In the lab, Li4GeO4 (Cmcm) shows a volume of 9.60 Å³/atom (diffraction). Calculations on Li4GeO4 in Cmcm with r2SCAN yield a V/N of 9.5 A^3/atom.

Calculations on Cl$_{8}$CoS in I2$_{1}$2$_{1}$2$_{1}$, no. 24 with LDA yield a TD-DFT reflectivity R at λ = 58.4 nm of 9.4 %, a TD-DFT reflectivity R at λ = 30.4 nm of 0.33 %, a TDDFT absorption depth at 58.4 nm of 9.8 nm and a TDDFT absorption depth at 30.4 nm of 175.7 nm.

In the lab, CuLuS2 (Pnma) shows a volume of 20.06 Å³/atom (diffraction). Calculations on CuLuS$_{2}$ in R3m, no. 160 with r2SCAN yield a V/N of 20.0 A^3/atom.

Calculations on K$_{3}$O$_{12}$Sc$_{2}$V$_{3}$ in Ia$\bar{3}$d, no. 230 with PBEsol yield an optical dielectric constant of 4.08, a min. optical phonon freq. (Γ point) of 75 1/cm, an ω$_{max}$(Γ) with LO–TO splitting of 918 1/cm and a spectral width with ε′ < 0 between 770 and 1250 cm⁻¹ of 124 1/cm.

With r2SCAN, we obtain for B$_{4}$MgMn in Pbam, no. 55 a maximum local magnetic moment of 1.71 μ_B, a spontaneous magnetization of 0.00 T, a magnitude of the spin polarization at the Fermi level of 0.0 % and an energy of the lowest non-ferromagnetic order relative to the ferromagnetic state of -51 meV per magnetic atom.

With r2SCAN+rVV10, we obtain for BaGe$_{2}$Se$_{5}$ in Fd$\bar{3}$m, no. 227 a crystal density of 4.70 g/cm³, a decomposition energy (negative if stable) of 18 meV atom⁻¹ and a cohesive energy E$_{c}$ of 3.84 eV/atom.

With optB86b-vdW, we obtain for InAlP2S8 in P222 a V/N of 26.6 A^3/atom.

With HSE06, we obtain for Cl$_{4}$ORbTa in P2/c, no. 13 a calculated band-gap energy of 4.21 eV.

With r2SCAN+D4, we obtain for Zn2MoO4Br2 in C2 a total magnetic moment per atom of 0.00 μ_B/atom.

With r2SCAN, we obtain for CaGeTe$_{2}$ in R$\bar{3}$m, no. 166 a crystal density of 5.10 g/cm³, a decomposition energy (negative if stable) of 108 meV atom⁻¹ and a cohesive energy E$_{c}$ of 3.51 eV/atom.

Calculations on Ba2MgGa3 in Cm with r2SCAN, for the best-conducting or the mean polarisation yield a lowest plasmon energy for the most conductive or the average polarisation of 10.79 eV.

With r2SCAN, we obtain for Pa4Ge3 in I-43d a heat of formation of -0.41 eV/atom.

With r2SCAN, we obtain for CsY3Zn4Te2 in P63/mmc a total magnetic moment per atom of 0.00 μ_B/atom.

With a symmetry test for piezoelectricity, we obtain for LiGeBr3 in Pnma a (e$_{31}$,f²/ε)_max of 0.0 GPa, a hydrostatic piezoelectric strain constant of 0.0 pC/N, a max. piezoelectric shear coefficient d$_{shear}$ of 0.0 pC/N and a max. thickness-shear k² of 0.0 %.

With r2SCAN, of the electrons alone, at long wavelengths, we obtain for La$_{7}$Li$_{4}$O$_{24}$Sb$_{5}$ in R3, no. 146 an index of refraction (n) of 2.072 and a linear birefringence of 0.069.

When BNi (Cmcm) is measured, the volume is 8.02 Å³/atom (diffraction). Calculations on CrB-type BNi with r2SCAN+rVV10 yield a V/N of 7.8 A^3/atom.

Calculations on RbGaCl4 in Pnma with HSE06 yield a calculated minimum vertical gap between the valence and conduction bands of 6.06 eV.

With r2SCAN, we obtain for BeF$_{5}$Lu in Pnma, no. 62 a calculated band-gap energy of 7.73 eV.

Calculations on AsCu$_{2}$ in P4/nmm, no. 129 with r2SCAN yield a crystal density of 8.00 g/cm³, a decomposition energy (negative if stable) of 14 meV atom⁻¹, a cohesive energy E$_{c}$ of 3.54 eV/atom and an electronic DOS g(E$_{F}$) of 0.32 per eV per atom.

With r2SCAN+rVV10, we obtain for Li$_{2}$S$_{2}$ in P6$_{3}$/mmc, no. 194 a total magnetic moment per atom of 0.00 μ_B/atom.

With r2SCAN, we obtain for tetragonal Ag$_{2}$HgI$_{4}$ a heat of formation of -0.34 eV/atom.

Calculations on Br$_{4}$CaGa$_{2}$ in Cmmm, no. 65 with r2SCAN+D3 yield a V/N of 34.8 A^3/atom.

With an independent-particle absorption spectrum (r2SCAN, shifted to HSE06's gap), we obtain for K$_{6}$O$_{4}$Sr in P$\bar{4}$3m, no. 215 a birefringence (λ = 589 nm) of 0.000, an index of refraction at 589 nm of 1.71 and a calculated energy of the absorption threshold above the fundamental gap of 0.67 eV.

Calculations on CaMgO$_{7}$P$_{2}$ in C2, no. 5 with r2SCAN yield a crystal density of 3.10 g/cm³, a decomposition energy (negative if stable) of 12 meV atom⁻¹ and a cohesive energy E$_{c}$ of 5.64 eV/atom.

With r2SCAN, we obtain for Fe$_{8}$ScSi$_{4}$Ti$_{3}$ in Pm$\bar{3}$m, no. 221 a crystal density of 6.76 g/cm³, a decomposition energy (negative if stable) of 79 meV atom⁻¹, a cohesive energy E$_{c}$ of 5.06 eV/atom and an electronic DOS g(E$_{F}$) of 0.51 per eV per atom.

Calculations on Cs2LiLuCl6 in Fm-3m with HSE06 yield a total magnetic moment per atom of 0.00 μ_B/atom.

Calculations on B$_{2}$GeSc$_{2}$ in Cmmm, no. 65 with linear response in PBEsol yield an EPC constant λ of 0.40.

With r2SCAN+rVV10, we obtain for K$_{2}$S$_{2}$Se in Cmc2$_{1}$, no. 36 a total magnetic moment per atom of 0.00 μ_B/atom.

Calculations on MgPtSn in P$\bar{6}$2m, no. 189 with r2SCAN yield a total solar absorptance of a smooth, flat surface of 34 %, a negative of the ratio of the real to the imaginary part of the permittivity at 633 nm of 0.59, a reflectivity at 633 nm of 67 %, a luminous transmittance in daylight (10 nm film) of 30 %, an absolute reflectance anisotropy between polarizations at 633 nm of 7 points and a principal plasma energy ratio ħω_p,mid/ħω_p,max of 0.82.

With r2SCAN+rVV10, from the Fermi surface, we obtain for Cl$_{2}$PZr$_{2}$ in R$\bar{3}$m, no. 166 an average Drude plasma frequency of 1.74 eV.

With PBE, we obtain for Sc5Pt2 in C2/c a V/N of 22.0 A^3/atom.

With HSE06, we obtain for La4O5Te in I-4m2 a V/N of 20.4 A^3/atom.